Q: What does r2SCAN+rVV10 give for rhombohedral LuO2Sc (R-3m)?
A: The compression modulus is 134 GPa.

Q: What does r2SCAN meta-GGA give for a neutral copper-site vacancy in cubic Cu4Te4Ti (P-43m) (Cu-rich limit)?
A: The defect formation enthalpy ΔH_f is -0.2 eV.

Task: estimate the r2SCAN+rVV10 result for Cd2ZnSe3 (Imm2).
Answer: computed band gap 1.2 eV
As measured, Cd2ZnSe3 (alloy, P63mc) has a band gap of 1.99 eV (295 K, photoluminescence).

Task: estimate the derived from HSE06, and from the study of self-trapping (r2SCAN, with the carrier's self-interaction removed), with any spin-orbit correction result for orthorhombic Bi2O5Si (Cmc21).
Answer: computed band gap (including any spin-orbit correction) minus the self-trapped hole level depth 2.53 eV